How well do first-principles methods describe monoclinic LaSc3(BO3)4 (C2/c)?

### Density
| source | value | notes |
|---|---|---|
| r²SCAN | 3.8 g/cm³ | calculated |
| expt. | 3.8 g/cm³ | monoclinic, single crystal, undoped |

### Lattice thermal conductivity at 300 K
| source | value | notes |
|---|---|---|
| r²SCAN | 3 W/(m K) | calculated |
| expt. | 3.2 W/(m K) | thermal conductivity, monoclinic, single crystal, 300 K, undoped |

### Volume
| source | value | notes |
|---|---|---|
| r²SCAN | 11.12 Å³/atom | calculated |
| expt. | 11.04 Å³/atom | diffraction |